DFT results

TiNi2In [Fm-3m, #225]
functional: DFT (PBEsol)
density of states N(E) averaged over approximately EF ± 0.2 eV: 0.866 states/eV per atom
average vF: 2.867 10⁵ m/s

ZnTeO4 [P2/c, #13]
functional: DFT (PBE)
density ρ: 6.070 g cm⁻³
avg. NN distance rNN: 1.944 Å
unit-cell parameter a: 4.780 Å
cell parameter along the b axis: 5.767 Å
c lattice constant: 5.120 Å
lattice parameter β (conventional cell): 95.00 deg

Pd2Au [Immm], +2.25% shear strain between [100] and [010]
functional: EAM (force field)
wavenumber of the lowest-lying optical phonon at the Brillouin zone centre (negative if imaginary): 88.29 cm⁻¹

WZ aluminum arsenide, under uniaxial strain of +1.5% in the [1-100] direction
functional: DFT-LDA
unit-cell parameter a: 4.022 Å
c lattice constant: 6.531 Å
density ρ: 3.737 g cm⁻³
avg. NN distance rNN: 2.446 Å
minimum first-shell coordination distance d_min of Al: 2.446 Å
d_max from Al to its first coordination shell: 2.456 Å
lab value: unstrained AlAs (zincblende, F-43m): density = 3.74 g/cm³ (300 K)

Fe3Co2Ni [Cmmm, #65]
functional: PET-OMat-S (machine-learned potential)
E_form: -0.01 eV/atom

GaInAsSb [R3m]
functional: DFT (PBE)
density ρ: 5.309 g cm⁻³
avg. NN distance rNN: 2.589 Å
unit-cell parameter a: 4.387 Å
c lattice constant: 21.47 Å
mean In-site bond distance (CN = 4): 2.732 Å

silicon dioxide (SiO2) [C2/c, #15], under biaxial strain of -0.75% in the (001) plane
functional: PBE+D3
remark: doubtful
harmonic mean of the directional hole effective masses: 4.849 m_e

tin(IV) sulfide (SnS2) [P42/mnm, #136]
functional: MACE-MPA-0 (machine-learned potential)
remark: doubtful: it includes the strain energy of another functional's geometry
E − E(I4/m): 109.4 meV atom⁻¹

cesium thallium trichloride (CsTlCl3) [Fm-3m, #225], under biaxial strain of -2% in the (001) plane
functional: DFT (PBEsol)
CBM effective mass: 0.23 m_e

ZrHf3S8, sheet
functional: HSE06 hybrid DFT
computed VBM–CBM gap: 2.06 eV

W2MoN3 [P3m1, #156]
functional: PET-MAD-S 1.6 (machine-learned potential)
wavenumber of the lowest-lying optical phonon at the Brillouin zone centre (negative if imaginary): 30.29 cm⁻¹

rutile SnO2 [P42/mnm]
functional: DFT (PBEsol)
elastic constant C44: 89.11 GPa
ν_VRH: 0.300
lab value: C44 = 103.1 GPa (cassiterite (rutile structure), 298 K), Poisson's ratio = 0.294 (rutile, 298 K, Hill average from single-crystal constants, ultrasonic pulse)

Cu4InGa3O8 [P-3m1], +3% biaxial strain in the (0001) plane
functional: SevenNet-l3i5 (machine-learned potential)
energy difference ΔE with respect to the unstrained lattice: 14.31 meV atom⁻¹
direction-averaged in-plane stress σip (positive for tension): 6.046 GPa

TaRu3C4 [Cmmm, #65]
functional: PET-OMAD-S (machine-learned potential)
wavenumber of the lowest-lying optical phonon at the Brillouin zone centre (negative if imaginary): -208.6 cm⁻¹

Sn4S2SeTe [Pm, #6]
functional: rev-vdW-DF2
density ρ: 5.561 g cm⁻³
avg. NN distance rNN: 2.718 Å
unit-cell parameter a: 4.594 Å
cell parameter along the b axis: 4.174 Å
c lattice constant: 11.61 Å
lattice parameter β (conventional cell): 90.41 deg

Li2SnMoO6 [R-3], -4.5% biaxial strain in the (0001) plane
functional: DFT-LDA
energy difference ΔE with respect to the unstrained lattice: 33.81 meV atom⁻¹
direction-averaged in-plane stress σip (positive for tension): -12.08 GPa

hexagonal molybdenum phosphide
functional: SevenNet-l3i5 (machine-learned potential)
V/N: 14.6 A^3/atom
lab value: volume = 14.35 Å³/atom (diffraction)

Cu3Au-type PdAu3
functional: DFT (PBEsol)
density ρ: 17.75 g cm⁻³
avg. NN distance rNN: 2.847 Å
unit-cell parameter a: 4.026 Å
mean Au-site bond distance (CN = 12): 2.847 Å

Sc2Cd3SnO8 [Cm, #8]
functional: r2SCAN meta-GGA
V/N: 14.0 A^3/atom

CoBC [P-6m2, #187], pressurized to 6 GPa
functional: DFT (PBEsol)
magnetization M: 0.53 μB per atom

GaAlN2 [P3m1, #156], under biaxial strain of +1% in the (0001) plane
functional: DFT (PBEsol)
energy difference ΔE with respect to the unstrained lattice: 2.879 meV atom⁻¹
direction-averaged in-plane stress σip (positive for tension): 4.296 GPa

SnSSe, atomically thin sheet, with the lattice vectors of WSSe
functional: MACE-MPA-0 (machine-learned potential)
wavenumber of the lowest-lying optical phonon at the Brillouin zone centre (negative if imaginary): 21.20 cm⁻¹

barium manganese arsenide (BaMn2As2) [I4/mmm, #139], under biaxial strain of +1% in the (001) plane
functional: DFT-LDA
remark: doubtful
density of states N(E) averaged over approximately EF ± 0.2 eV: 0.328 states/eV per atom

GeO2 [Pa-3]
functional: MS2
remark: doubtful: it includes the strain energy of another functional's geometry
E_form: -1.51 eV/atom
lab value: GeO2 (phase not stated): formation enthalpy = -535 kJ/mol